Computed values

Crystal  Space group  Case  Functional  Remark  Result  experiment
beta-TeO₃  -  Pd atom occupying a Te lattice site, sublattice concentration 1/8  LDA  -  theoretical widest DOS gap near the Fermi level E_F 0.825 eV; theoretical ε(lowest unoccupied) − ε(highest occupied) 0.000 eV  undoped TeO3 (R-3c): optical gap = 3.1 eV (at an unstated temperature, by diffuse reflectance)
Ga₂Te₅  I4/m  Ge atom occupying a Te lattice site (4-fold site), sublattice concentration 1/20  GGA-PBEsol  -  theoretical widest DOS gap near the Fermi level E_F 0.545 eV; theoretical ε(lowest unoccupied) − ε(highest occupied) 0.545 eV  Ga2Te5 (I4/m): smallest direct gap = 1.36 eV (film, optical absorption corrected for scattering)
InAl2P3  P3m1  -  r2SCAN+D3(BJ)  -  theoretical widest DOS gap near the Fermi level E_F 1.547 eV; theoretical ε(lowest unoccupied) − ε(highest occupied) 1.547 eV  -
Ti₂FePtSb₂  Fdd2  -  r²SCAN  -  theoretical widest DOS gap near the Fermi level E_F 1.046 eV; theoretical ε(lowest unoccupied) − ε(highest occupied) 1.046 eV  -
LiNbO₃  Pm  N atom occupying an O lattice site (2-fold site), sublattice concentration 1/18  r2SCANh  -  theoretical widest DOS gap near the Fermi level E_F 1.922 eV; theoretical ε(lowest unoccupied) − ε(highest occupied) 1.922 eV; net μ_spin per cell 1 μB; largest local magnetic moment (spin contribution) 0.562 μB  undoped LiNbO3 (R3c): band gap = 3.95 eV (optical absorption)
MoZnInF₆  P312  neutral Mo self-interstitial, 27-atom simulation cell  DD-RSH-CAM  -  theoretical widest DOS gap near the Fermi level E_F 4.084 eV; theoretical ε(lowest unoccupied) − ε(highest occupied) 4.084 eV; net μ_spin per cell 13 μB; largest local magnetic moment (spin contribution) 2.507 μB  -
Mo3Te4  R-3  Cl substituting for Te (3-fold site), 1 in 16  r²SCAN  -  theoretical widest DOS gap near the Fermi level E_F 0.905 eV; theoretical ε(lowest unoccupied) − ε(highest occupied) 0.000 eV  undoped Mo3Te4 (hR15, R-3): band gap = 0 eV (a metal, no gap)
Sr₂CuP₂O₈  C2/m  Si atom occupying a P lattice site, sublattice concentration 1/4  HSE  not the ground state; doubtful  theoretical widest DOS gap near the Fermi level E_F 2.231 eV  -
Rb₃OI  P6₃/mmc  -  HSE  -  theoretical widest DOS gap near the Fermi level E_F 2.059 eV; theoretical ε(lowest unoccupied) − ε(highest occupied) 2.059 eV  -
LuF3  Pm-3m  neutral Lu vacancy, 32-atom cell  HSE  -  theoretical widest DOS gap near the Fermi level E_F 4.524 eV; theoretical ε(lowest unoccupied) − ε(highest occupied) 3.912 eV; net μ_spin per cell 3 μB; largest local magnetic moment (spin contribution) 0.486 μB  -
Ga₃Al₂₀InSb₂₄  P31m  -  HSE  -  theoretical widest DOS gap near the Fermi level E_F 1.152 eV; theoretical ε(lowest unoccupied) − ε(highest occupied) 1.152 eV  -
Pb₅SnS₃Se₃  Pm  neutral Sn-on-Pb antisite defect (site 2 of 5), 24-atom simulation cell  PBEsol0  -  theoretical widest DOS gap near the Fermi level E_F 0.950 eV; theoretical ε(lowest unoccupied) − ε(highest occupied) 0.950 eV  -
Ca₃V₂O₈  C2/m  Nb atom occupying a vanadium lattice site, sublattice concentration 1/8  r²SCAN  -  theoretical widest DOS gap near the Fermi level E_F 3.873 eV; theoretical ε(lowest unoccupied) − ε(highest occupied) 3.873 eV  undoped Ca3V2O8 (R3c): optical gap = 3.5 eV (fundamental absorption boundary, optical absorption)
LaAlTa₂O₈  Cm  -  r2SCANh  -  theoretical widest DOS gap near the Fermi level E_F 4.716 eV; theoretical ε(lowest unoccupied) − ε(highest occupied) 4.716 eV  -
černýite (Cu₂CdSnS₄)  -  -  N12-SX  doubtful  theoretical widest DOS gap near the Fermi level E_F 1.112 eV  band gap = 1.39 eV (tetragonal)
Cd₅ZnS₂Se₄  Cm  neutral S self-interstitial, 36-atom simulation cell  optB88-vdW  -  theoretical widest DOS gap near the Fermi level E_F 0.427 eV; theoretical ε(lowest unoccupied) − ε(highest occupied) 0.427 eV  -
In₂GaP₂As  I-4m2  -  GGA-PBEsol  -  theoretical widest DOS gap near the Fermi level E_F 0.382 eV; theoretical ε(lowest unoccupied) − ε(highest occupied) 0.382 eV  -
RbAlS₂  Ama2  Te atom occupying a S lattice site (5-fold site), sublattice concentration 1/16  r2SCAN+D3(BJ)  doubtful: it relaxed to a cell whose proportions differ from the given one's by over 8%  theoretical widest DOS gap near the Fermi level E_F 3.488 eV; theoretical ε(lowest unoccupied) − ε(highest occupied) 3.488 eV  -
SrTl2SnCl6  R3  neutral Sr-on-Tl antisite (site 2 of 2), 30-atom cell  DD-RSH-CAM  doubtful  theoretical widest DOS gap near the Fermi level E_F 2.760 eV  -
Ba₃W₂O₉  R-3m  Rb atom occupying a Ba lattice site (site 2 of 2), sublattice concentration 1/6  HSE  -  theoretical widest DOS gap near the Fermi level E_F 3.410 eV; theoretical ε(lowest unoccupied) − ε(highest occupied) 0.000 eV; net μ_spin per cell 1 μB; largest local magnetic moment (spin contribution) 0.313 μB  -
In7GaSe6S2  P1  neutral In vacancy (site 4 of 7), 32-atom cell  LDA  -  theoretical widest DOS gap near the Fermi level E_F 0.374 eV; theoretical ε(lowest unoccupied) − ε(highest occupied) 0.000 eV  -
BaB₂GeO₆  R-3  Ga atom occupying a Ge lattice site, sublattice concentration 1/7  HSE  -  theoretical widest DOS gap near the Fermi level E_F 5.567 eV; theoretical ε(lowest unoccupied) − ε(highest occupied) 0.253 eV; net μ_spin per cell 1 μB; largest local magnetic moment (spin contribution) 0.084 μB  -
Mg₃Cd₂Zn₂O₇  Cm  Al atom occupying a Zn lattice site (site 1 of 2), sublattice concentration 1/6  r²SCAN  -  theoretical widest DOS gap near the Fermi level E_F 1.476 eV; theoretical ε(lowest unoccupied) − ε(highest occupied) 0.000 eV  -
ZrTiO₄  I4₁md  -  DD-r2SCANH  -  theoretical widest DOS gap near the Fermi level E_F 4.275 eV; theoretical ε(lowest unoccupied) − ε(highest occupied) 4.275 eV  ZrTiO4 (alloy, Pbcn): band gap = 3.65 eV (diffuse reflectance at room temperature)
ZnWO₄  P2/c  -  LDA  -  theoretical widest DOS gap near the Fermi level E_F 2.759 eV; theoretical ε(lowest unoccupied) − ε(highest occupied) 2.759 eV  -
Al₆PAs₅  C222  -  LMBJ  -  theoretical widest DOS gap near the Fermi level E_F 2.090 eV; theoretical ε(lowest unoccupied) − ε(highest occupied) 2.090 eV  -
Ga₃Al₄P₆As  R3m  Pb atom occupying a Ga lattice site (next to 4 P), sublattice concentration 1/9  LDA  -  theoretical widest DOS gap near the Fermi level E_F 0.624 eV; theoretical ε(lowest unoccupied) − ε(highest occupied) 0.000 eV  -
As2S2Se  -  sheet  HISS  -  theoretical widest DOS gap near the Fermi level E_F 3.448 eV; theoretical ε(lowest unoccupied) − ε(highest occupied) 3.448 eV  -
beta-Ag₂HgI₄  -  neutral I vacancy, 35-atom simulation cell  HSE  -  theoretical widest DOS gap near the Fermi level E_F 1.148 eV; net μ_spin per cell 1 μB; largest local magnetic moment (spin contribution) 0.234 μB  Ag2HgI4 (I-4): band gap = 2.45 eV (nanostructure, diffuse reflectance)
CaGeO₃ perovskite  Pnma  Sn atom occupying a Ge lattice site, sublattice concentration 1/8  PBEsol0  -  theoretical widest DOS gap near the Fermi level E_F 4.931 eV; theoretical ε(lowest unoccupied) − ε(highest occupied) 4.931 eV  -
FrSbO3  R-3  Cl substituting for O, 1 in 18  SCAN+rVV10  -  theoretical widest DOS gap near the Fermi level E_F 2.607 eV; theoretical ε(lowest unoccupied) − ε(highest occupied) 0.000 eV  -
α-MoO₃  -  Ge atom occupying a Mo lattice site, doped with 12.5% germanium  rVV10  doubtful: the cell isn't fully relaxed  theoretical widest DOS gap near the Fermi level E_F 0.585 eV; theoretical ε(lowest unoccupied) − ε(highest occupied) 0.070 eV  undoped MoO3 (Pnma): band gap = 2.9 eV